Calculated properties

Calculations on NaNdS₂ (sodium neodymium sulfide) (R-3m, No. 166) ((0001) in-plane biaxial strain of +0.5%) with PBE (remark: without LO-TO splitting) yield a highest zone-center phonon frequency of 241 cm-1.
With LDA, we obtain for a 2D sheet of As₂Se₃ (arsenic triselenide) (uniaxial ε = +2.4% along the shortest lattice translation) an energy relative to the unstrained cell of 3.548 meV/atom and a uniaxial stress, positive in tension of 1.484 N/m.
With LAK, we obtain for PbSrPt₂O₆ (lead strontium platinum oxide) (P-6m2, No. 187) a volume of 15 Å³/atom.
Calculations on Ga₄C (gallium carbide) (R-3m, No. 166) ((0001) in-plane biaxial strain of +0.5%) with MACE-MPA-0 (machine-learned potential) yield an energy relative to the unstrained cell of 0.169 meV/atom and a mean in-plane stress, positive in tension of 0.282 GPa.
In experiments on InN (P63mc), the band gap is 0.7 eV (approximate). With r²SCAN, we obtain for InN (indium nitride) (remark: doubtful: so small a gap may close between the k-points) a computed band gap of 0.1 eV.
When ZnGeN2 (Pna21) is measured, the volume is 11.40 Å³/atom (diffraction). Calculations on beta-NaFeO2-type zinc germanium nitride with PET-OMAD-S (machine-learned potential) yield a volume of 11 Å³/atom.
Calculations on Sn₃C₂Ge (P3m1, No. 156) ((0001) in-plane biaxial strain of -3.6%) with revTPSS yield a density of states within about 0.4 eV of the Fermi level of 0.341 states/eV per atom.
Calculations on Bi2InGaO6 (P-6m2) with WC yield a hole mass (harmonic mean over directions) of 1.345 m_e.